Simulation summary

DFT (r2SCAN) gives MnCuZn (I4mm) a volume per atom of 13.3 Å³ per atom. Experimentally, Na2C2 (I41/acd) has a density of 1.575 g/cm³ (288 K). DFT (r2SCAN) gives Na2C2 (sodium carbide) (C2/m, #12) a volumetric mass density of 1.60 g/cm³ and a ΔE vs. competing phases of 152 meV per atom. DFT (r2SCAN) gives Tc2P3 (C2/m, #12) a net magnetic moment μ of 0.00 μB per atom. DFT (r2SCAN) gives PmMg14SnBi9 (P-1, #2) (remark: 4f moments left out) a net magnetic moment μ of 0.00 μB per atom. r2SCAN+rVV10 predicts that PbMgGe2O6 (P-3) has a volumetric mass density of 6.35 g/cm³, a ΔE vs. competing phases of 13 meV per atom and an energy of cohesion of 5.05 eV per atom. As measured, CeN (Fm-3m) has a volume of 15.73 Å³/atom (diffraction). DFT-LDA gives CeN (cerium nitride) (Fm-3m, #225) a volume per atom of 15.2 Å³ per atom. DFT (r2SCAN) predicts that NaTiSi2O6 (C2/c, #15) (remark: the magnetic order is undecided) has a largest atomic magnetic moment of 0.69 μ_B, a spontaneous magnetization of 0.11 T and an energy gain of the FM state over the most stable alternative spin configuration of 0.0 meV per magnetic atom. an optimally tuned hybrid with spin-orbit coupling predicts that KNa2BiF6 (Pmn21, #31) has a calculated bandgap energy of 7.32 eV.